When Br3IrTe6 (R-3c) is measured, a = 14.624, c = 9.848 Å (X-ray cell quoted from ICSD 423673). r2SCAN+rVV10 predicts that Br$_3$IrTe$_6$ (R-3c) has a unit cell dimension a of 14.79 Å, a c-axis length of 9.845 Å, a crystal density of 6.396 g/cm³, an average distance from each atom to its closest neighbor of 2.755 Å, a shortest center-to-vertex distance in the Ir coordination polyhedron of 2.679 Å and a maximum distance from Ir to its first-shell neighbors of 2.679 Å.
HSE06 gives AlAsGa$_3$P$_2$Sb (P1) (under 1 GPa pressure) a unit cell dimension a of 7.672 Å, a length of lattice vector b of 7.683 Å, a c-axis length of 7.987 Å, a crystal density of 4.538 g/cm³, an average distance from each atom to its closest neighbor of 2.400 Å and a shortest center-to-vertex distance in the P coordination polyhedron of 2.347 Å.
r2SCAN gives CsCu$_2$F$_6$Rb (I422) (remark: doubtful) a unit cell dimension a of 6.246 Å, a c-axis length of 7.848 Å, an average distance from each atom to its closest neighbor of 2.099 Å, a shortest center-to-vertex distance in the Cu coordination polyhedron of 1.852 Å and a maximum distance from Cu to its first-shell neighbors of 1.962 Å.
r2SCAN gives Ag$_3$Au$_5$Ti$_4$ (I4mm) a unit cell dimension a of 4.317 Å, a c-axis length of 22.24 Å, a crystal density of 12.02 g/cm³ and an average distance from each atom to its closest neighbor of 2.799 Å.
r2SCAN gives Zr4TaN4 (I4/m) (+2% biaxial strain in the (001) plane) a unit cell dimension a of 7.232 Å, a c-axis length of 4.596 Å, a crystal density of 8.316 g/cm³, an average distance from each atom to its closest neighbor of 2.256 Å, a shortest center-to-vertex distance in the Ta coordination polyhedron of 2.248 Å and a maximum distance from Ta to its first-shell neighbors of 2.248 Å.
In experiments on C10H6O6 (C2/c), a = 13.226, b = 6.747, c = 10.358 Å (296 K, X-ray diffraction, on the paper's own axes). r2SCAN+D3(BJ) predicts that C$_{10}$H$_6$O$_6$ (C2/c) has a unit cell dimension a of 12.92 Å, a length of lattice vector b of 6.675 Å, a crystal density of 1.711 g/cm³, an average distance from each atom to its closest neighbor of 1.172 Å, an angle β between the conventional lattice vectors a and c of 96.78 degrees and a maximum distance from O to its first-shell neighbors of 1.365 Å.
In the lab, unstrained P (phase not stated) shows a density of 1.82 g/cm³ (300 K). HSE06+D3 gives P (R-3m) (+2.4% uniaxial strain along [0001]) a unit cell dimension a of 8.390 Å, a c-axis length of 11.44 Å, a crystal density of 1.770 g/cm³, an average distance from each atom to its closest neighbor of 2.177 Å, a shortest center-to-vertex distance in the P coordination polyhedron of 2.177 Å and a maximum distance from P to its first-shell neighbors of 2.178 Å.
r2SCAN gives CuMnZr$_2$ (P4/mmm) (P4/mmm-ordered, unlike-pair fraction 67%) a unit cell dimension a of 3.197 Å, a c-axis length of 6.490 Å, a crystal density of 7.532 g/cm³ and an average distance from each atom to its closest neighbor of 2.783 Å.
r2SCAN gives ordered MgS$_{0.8}$Te$_{0.2}$ (I-4) a unit cell dimension a of 9.167 Å, a c-axis length of 5.818 Å, a crystal density of 2.563 g/cm³ and an average distance from each atom to its closest neighbor of 2.483 Å.
Experimentally, Li3O4Ta (C2/c) has a = 8.508, b = 8.516, c = 9.338 Å (diffraction, on the paper's own axes). HSE06 predicts that β-Li$_3$O$_4$Ta (-1% axial strain in the [001] direction) has a unit cell dimension a of 8.501 Å, a length of lattice vector b of 8.549 Å, a c-axis length of 9.182 Å, a crystal density of 5.942 g/cm³, an average distance from each atom to its closest neighbor of 1.965 Å and a shortest center-to-vertex distance in the O coordination polyhedron of 1.881 Å.
PBEsol predicts that CrIrPd$_6$ (P4/mmm) (remark: doubtful) has a unit cell dimension a of 5.430 Å, a c-axis length of 3.881 Å, a crystal density of 12.81 g/cm³ and an average distance from each atom to its closest neighbor of 2.712 Å.
r2SCAN gives BaGe$_2$IrPt (I-4m2) a unit cell dimension a of 4.104 Å, a c-axis length of 13.05 Å, a crystal density of 10.12 g/cm³ and an average distance from each atom to its closest neighbor of 2.673 Å.
PBEsol predicts that Cu$_2$MgY (Fm-3m) has a unit cell dimension a of 6.559 Å, a crystal density of 5.655 g/cm³ and an average distance from each atom to its closest neighbor of 2.840 Å.
r2SCAN predicts that Al$_6$As$_3$In$_2$Sb$_5$ (P3m1) ((0001) biaxial strain, ε = -1.5%) has a unit cell dimension a of 4.232 Å, a c-axis length of 28.55 Å, a crystal density of 4.593 g/cm³, an average distance from each atom to its closest neighbor of 2.579 Å, a shortest center-to-vertex distance in the As coordination polyhedron of 2.457 Å and a maximum distance from As to its first-shell neighbors of 2.657 Å.
Experimentally, VFeCoGa (F-43m) has a = 5.806 Å (polycrystal, 295 K, powder XRD). PBEsol predicts that VFeCoGa (F-43m) has a unit cell dimension a of 5.664 Å, a crystal density of 8.606 g/cm³, an average distance from each atom to its closest neighbor of 2.453 Å, a shortest center-to-vertex distance in the V coordination polyhedron of 2.453 Å and a maximum distance from V to its first-shell neighbors of 2.453 Å.
When GdNbO4 (C2/c) is measured, b = 11.09 Å (diffraction, on the paper's own axes). PBEsol predicts that fergusonite GdNbO$_4$ (+2% axial strain in the [010] direction) has a unit cell dimension a of 7.029 Å, a length of lattice vector b of 11.25 Å, a c-axis length of 5.061 Å, a crystal density of 6.918 g/cm³, an average distance from each atom to its closest neighbor of 1.955 Å and a shortest center-to-vertex distance in the Gd coordination polyhedron of 2.318 Å.
PBEsol predicts that KNp$_2$Te$_6$ (Immm) ((001) biaxial strain, ε = +1%) has a unit cell dimension a of 4.246 Å, a length of lattice vector b of 6.064 Å, a c-axis length of 22.80 Å, a crystal density of 7.236 g/cm³, an average distance from each atom to its closest neighbor of 3.077 Å and a shortest center-to-vertex distance in the Np coordination polyhedron of 3.058 Å.
r2SCAN gives C$_2$GeSiSn$_4$ (Pm) a unit cell dimension a of 6.442 Å, a length of lattice vector b of 3.932 Å, a c-axis length of 7.109 Å, a crystal density of 5.530 g/cm³, an average distance from each atom to its closest neighbor of 2.138 Å and an angle β between the conventional lattice vectors a and c of 90.84 degrees.
r2SCAN predicts that Bi$_4$La$_2$O$_9$ (C2) has a unit cell dimension a of 18.24 Å, a length of lattice vector b of 4.034 Å, a c-axis length of 6.924 Å, a crystal density of 8.273 g/cm³, an average distance from each atom to its closest neighbor of 2.220 Å and an angle β between the conventional lattice vectors a and c of 97.78 degrees.
r2SCAN predicts that GeIr$_4$Si$_3$Zr$_4$ (Pm) has a unit cell dimension a of 6.580 Å, a length of lattice vector b of 3.979 Å, a c-axis length of 7.438 Å, a crystal density of 11.01 g/cm³, an average distance from each atom to its closest neighbor of 2.570 Å and an angle β between the conventional lattice vectors a and c of 90.19 degrees.
In the lab, Mo2O8Zr (phase not stated) shows a density of 3.9 g/cm³. r2SCAN+D3(BJ) gives Mo$_2$O$_8$Zr (C2/m) a unit cell dimension a of 9.779 Å, a length of lattice vector b of 6.018 Å, a c-axis length of 5.444 Å, a crystal density of 4.273 g/cm³, an average distance from each atom to its closest neighbor of 1.790 Å and an angle β between the conventional lattice vectors a and c of 94.20 degrees.
r2SCAN gives BaHg$_2$ (Imma) a unit cell dimension a of 5.193 Å, a length of lattice vector b of 8.143 Å, a c-axis length of 8.934 Å, a crystal density of 9.468 g/cm³ and an average distance from each atom to its closest neighbor of 3.188 Å.
r2SCAN+D3(BJ) predicts that C14H16N2O6 (P-1) (at 4 GPa) has a unit cell dimension a of 3.801 Å, a length of lattice vector b of 8.326 Å, a c-axis length of 8.913 Å, a crystal density of 1.851 g/cm³, an average distance from each atom to its closest neighbor of 1.170 Å and a shortest center-to-vertex distance in the H coordination polyhedron of 1.005 Å.
PBEsol predicts that CoFe$_6$NiPt$_2$ (P4mm) has a unit cell dimension a of 2.711 Å, a c-axis length of 16.34 Å, a crystal density of 11.65 g/cm³ and an average distance from each atom to its closest neighbor of 2.495 Å.